How well do first-principles methods describe Ge3Bi2Te6 (R3m)?

Lattice constant a. Measurements give 4.273 Å (powder X-ray diffraction) and 4.21 Å (diffraction). Calculations give 4.278 Å with rev-vdW-DF2 and 4.241 Å with r2SCAN+rVV10.

Density. Experiment gives 7.15 g/cm³ (directly measured density). Calculations give 6.93 g/cm³ with optB86b-vdW, 7.12 g/cm³ with vdW-DF-cx, 6.93 g/cm³ with r2SCAN+rVV10, 6.893 g/cm³ with rev-vdW-DF2 and 6.82 g/cm³ with r2SCAN+D4.

Volume. Measurements give 28.37 Å³/atom (diffraction). Calculations give 32.41 Å³/atom with rVV10, 30.69 Å³/atom with rev-vdW-DF2, 31 Å³/atom with r2SCAN+D4, 29.71 Å³/atom with vdW-DF-cx, 29.1 Å³/atom with LDA, 32.45 Å³/atom with optPBE-vdW, 30.53 Å³/atom with optB86b-vdW and 30.53 Å³/atom with r2SCAN+rVV10.

Lattice constant c. Experiment gives 62.634 Å (powder X-ray diffraction) and 61 Å (diffraction). Calculations give 63.89 Å with rev-vdW-DF2 and 64.69 Å with r2SCAN+rVV10.